1. MgAs2 in No. 98: r²SCAN E_form -0.4 eV/atom
2. Mg3HfTi2N6 in No. 12: r²SCAN volume per atom 10 Å³ per atom
3. PtNi2Zn in I-4m2: LDA E_form -0.2 eV/atom
4. D03 Fe3Ge: LDA volume per atom 11 Å³ per atom [measured: Fe3Ge (P63/mmc): volume 12.21 Å³/atom (diffraction)]